{"compound": "CaAlB3O7", "space_group": "Pc, monoclinic", "observed": "CaAlB3O7 (Cmme): volume = 8.51 Å³/atom (diffraction)", "method": "r2SCAN", "V/N [A^3/atom]": 9.1}
{"compound": "Cr3Co2CP", "space_group": "Fd-3m, cubic", "method": "r2SCAN", "enthalpy of formation [eV atom⁻¹]": -0.18}